LaIrC2 [Amm2] / r2SCAN / formation energy -0.39 eV per atom
Pb$_{2}$VTcO$_{6}$ [Cc] / r2SCAN+U / formation energy -1.78 eV per atom
TlPbLaSe$_{6}$ [I422] / r2SCAN / formation energy -0.85 eV per atom
TaV$_{3}$B$_{8}$ [P6/mmm] / r2SCAN / formation energy -0.75 eV per atom
ScAu4 [I4/m] / PBE / formation energy -0.56 eV per atom [measured: formation enthalpy -286.5 kJ/mol, or -0.5939 eV/atom (high-temperature direct synthesis calorimetry)]
Li5Pd [P6322] / r2SCAN / formation energy -0.16 eV per atom
AuTaS2 [P63/mmc] / r2SCAN / formation energy -0.90 eV per atom
Ac$_{3}$SbSe$_{3}$ [C2] / r2SCAN+rVV10 / formation energy -2.13 eV per atom
W$_{2}$Si [I4/mcm] / r2SCAN / formation energy -0.14 eV per atom
CuMnTeO$_{6}$ [P4$_{2}$nm] / HSE06 / formation energy -1.06 eV per atom
Zr$_{2}$Rh$_{2}$In [P4/mbm] / r2SCAN / formation energy -0.79 eV per atom
Ni$_{2}$ZrTe$_{3}$ [P2$_{1}$/m] / r2SCAN+rVV10 / formation energy -0.59 eV per atom
TeO$_{3}$ (tellurium trioxide) [R$\bar{3}$] / r2SCAN+rVV10 / formation energy -0.94 eV per atom [measured: TeO3 (R-3c): formation enthalpy -352 kJ/mol, or -0.911 eV/atom]
Ba$_{2}$Ir$_{2}$SbAs [Pmc2$_{1}$] / r2SCAN / formation energy -0.74 eV per atom
Cu$_{4}$NiO$_{5}$ [Imm2] / r2SCAN / formation energy -0.79 eV per atom
K$_{2}$PdBi$_{2}$ [Cmcm] / r2SCAN / formation energy -0.46 eV per atom